Calculated properties

BLYP gives the monoclinic Pt$_3$Au$_2$Cu(100) surface (C2/m, no. 12) (12.9 Å thick film) (remark: doubtful) a DOS near E$_F$ (about ±0.2 eV) of 0.588 states/eV per atom. GGA-PBEsol gives a 2D slab of trigonal HfSSe (P3m1, no. 156) (4 monolayers) an ionisation energy of 5.68 eV. r2SCAN+D3(BJ)-ATM predicts that the Mo$_{Nb}$ defect in tetragonal PNbS$_4$ (I$\bar{4}$, no. 82) (1 out of 8) has a ΔE$_{sub}$ of 1.12 eV. When GaSb (F-43m) is measured, the electron affinity is 4.03 eV. PBEsol+D3 predicts that the wurtzite gallium(III) antimonide(11$\bar{2}$0) surface (8.6 Å thick film) has a CBM depth below vacuum of 3.72 eV. DFT-LDA predicts that the (010) surface of TiTaGe2 (Amm2) (4.5 Å film) has an avg. NN distance r$_{NN}$ of 2.568 Å, a film thickness (nucleus to nucleus) of 2.769 Å and a min. internuclear distance of 2.481 Å. Measurements on Mg0.5Zn0.5O (alloy, P63mc) find a band gap of 4.5 eV (film). PBE0@PBE gives monoclinic ordered Mg$_{0.5}$Zn$_{0.5}$O (Cm, no. 8) a calculated lowest direct bandgap of 4.442 eV. GGA-PBE gives NbSnSe2S2 (P2/m) a DOS near E$_F$ (about ±0.4 eV) of 0.394 states/eV per atom. GGA-PBE gives the (010) face of Ge3SSeTe (Cm) (film 10.0 angstroms in thickness) an avg. NN distance r$_{NN}$ of 2.542 Å, a film thickness (nucleus to nucleus) of 8.414 Å and a min. internuclear distance of 2.288 Å. MACE-MPA-0+D3(BJ) (machine-learned potential) predicts that HfSnSi2O8 (Imm2) has a maximum zone-centre phonon frequency ω$_{max}$ of the modelled cell of 896.2 cm-1. DFT-LDA gives a neutral Al vacancy in InAlB2P4 (R3m) (32-atom cell, from the pure elements) (remark: doubtful: it includes the strain energy of another functional's geometry) a defect formation enthalpy ΔH$_f$ of 2.76 eV. GGA-PBE gives the (100) surface of IrNiSi2 (Pmn21) (7.0 Å film) an electron work function of 4.85 eV. r²SCAN predicts that the Au$_{Hg}$ defect (site 1 of 3) in triclinic Cd$_3$Hg$_3$Se$_2$Te$_4$ (P1, no. 1) (1 out of 6) has a ΔE$_{sub}$ of 0.70 eV. As measured, SiC (phase not stated) has a mean surface energy of 2.8 J/m² (ceramic). GGA-PBE predicts that the (10$\bar{1}$0) facet of hexagonal carborundum (SiC) (P6$_3$/mmc, no. 194) (4.9 Å thick film) (remark: doubtful: it includes the strain energy of another functional's geometry) has a surface energy σ of 2.58 J/m². rVV10 predicts that Zr3S2Se2Te2 (C2) has a volume per atom of 27.6 Å³/atom. When Lu2O3 (Ia-3) is measured, the electron affinity is 2 eV. GGA-PBEsol gives the (0001) surface of Lu2O3 (P-3m1) (16.9 Å film) a CBM depth below vacuum of 2.64 eV. r²SCAN predicts that the neutral Vac$_{Zn}$ defect (site 1 of 2) in orthorhombic ordered Mg$_{0.25}$Zn$_{0.75}$F$_2$ (Immm, no. 71) (36-atom supercell) has a net spin magnetisation per cell of 2 μB and a highest spin moment of any atom of 0.229 μB.